Calculated properties

Formula	Space group	Case	Theory	Remark	Result	experimental value
monoclinic Cu<sub>3</sub>MgO<sub>4</sub>	Pm, #6	-	PET-OMat-S (machine-learned potential)	without LO-TO splitting	highest zone-center phonon 551 cm-1	-
monoclinic CNZr<sub>2</sub>	C2/m, #12	-	DFT-PBE	-	volume 12.6 Å³/atom	-
cubic BiO<sub>3</sub>Ti	Pm-3m, #221	-	DFT-PBEsol	-	volume 12.0 Å³/atom	-
Bi<sub>2</sub>In<sub>2</sub>SeTe<sub>5</sub>	-	nanosheet	DFT-PBEsol	doubtful	electron affinity 4.62 eV	-
rhombohedral manganese(II) selenide	R-3m, #166	+0.75% equibiaxial strain in (0001)	PET-OMat-S (machine-learned potential)	-	volume 20.1 Å³/atom	unstrained MnSe (P63mc): volume = 24.70 Å³/atom (diffraction)
hexagonal SnTaTe<sub>4</sub>	P-6m2, #187	-	rev-vdW-DF2	-	volume 29.2 Å³/atom	-
hexagonal silicon dioxide	P6<sub>2</sub>22, #180	-1.2% equibiaxial strain in (0001)	DFT (LDA)	-	calculated band gap 5.53 eV	unstrained SiO2 (quartz, P3121): band gap = 9.0 eV (approximate)
thallous iodide	-	nanosheet, ε<sub>biax</sub> = +6% in plane	rev-vdW-DF2	-	lowest optical phonon at the zone centre (negative if imaginary) 19.46 cm⁻¹	-
trigonal GeMgNSb	P3m1, #156	-	DFT-PBE	without LO-TO splitting	highest zone-center phonon 610 cm-1	-
YSc4AlN6	P4mm	+2% biaxial strain in the (001) plane	DFT-PBEsol	-	volume 11.7 Å³/atom	-
Ag3Cu3Sn2	P-6m2	-	LAK	-	density of states within about 0.2 eV of the Fermi level 0.248 states/eV per atom	-
orthorhombic In<sub>5</sub>N<sub>8</sub>Y<sub>3</sub>	Cmm2, #35	+1.2% equibiaxial strain in (001)	rVV10	-	electron effective mass 0.17 m_e	-
rhombohedral HfLa<sub>2</sub>O<sub>6</sub>Pb	R-3, #148	at 3 GPa	DFT-PBE	-	volume 16.0 Å³/atom	-
orthorhombic Al<sub>2</sub>AsP	Pmn2<sub>1</sub>, #31	-	r2SCAN+D3(BJ)-ATM	-	formation energy -0.67 eV/atom	-
Sn3Ge5S4Se4	-	sheet	GLLB-SC	-	electron effective mass 0.20 m_e	-
trigonal Mo<sub>2</sub>N<sub>4</sub>WZr	P-3m1, #164	-	DFT-PBE	-	lattice constant a 2.905 Å; lattice constant c 11.61 Å; density 10.23 g/cm³; mean distance to the nearest neighbour 2.187 Å; shortest distance from N to its first shell of neighbours 2.161 Å; longest distance from N to its first shell of neighbours 2.308 Å	-